Simulation summary

Within DFT-HSE06, langasite-type BTGS is found to have a calculated E_g^dir of 5.74 eV. Within r2SCAN+D4, C2Te2F6(101) [P2_1/c] is found to have a surface energy σ of 0.1 J/m^2. SrTeS3 [Pna2_1] was studied in DFT-HSE06, where its calculated E_g^dir equals 2.22 eV. LiSbTeO6 [R3] was studied in DFT-r2SCAN, where its cell volume per atom equals 11 Å³/atom. LuNiC2 [Cm] was studied in DFT-r2SCAN, where its modulus of elasticity in shear equals 111 GPa and its elastic modulus (E) equals 274 GPa. Within r2SCAN+rVV10, TaS3 [C2/m] is found to have a cell volume per atom of 20 Å³/atom. Experimentally, TaS3 (C2/m) has a volume of 19.46 Å³/atom (293 K, diffraction). Within DFT-r2SCAN, Ag2GaBS4 [I-4] is found to have a cell volume per atom of 19 Å³/atom. Within DFT-HSE06, InAlSb2 [P-4m2] is found to have a calculated E_g^dir of 1.20 eV, a density ρ of 4.99 g/cm³ and a ΔE vs. competing phases of 10 meV per atom. Within DFT-r2SCAN, Nd2GaTe [Cmcm] is found to have a compression modulus of 61 GPa. Within r2SCAN+rVV10, Tl2BiSbTe4 [R-3m] is found to have a cell volume per atom of 34 Å³/atom. Ti3Mn2Rh [P4/mmm] was studied in DFT-r2SCAN, where its compression modulus equals 161 GPa. Within r2SCAN+rVV10, chalcopyrite BeGeP2 is found to have a compression modulus of 93 GPa.